Computed values

When alpha-SnS [Pnma] is calculated with G0W0 with spin-orbit coupling, the computed band gap is 1.36 eV. Measurements on SnS (Pnma) find a band gap of 1.16 eV (orthorhombic (GeS-type, Pnma), single crystal, 20 K, x-polarised optical absorption).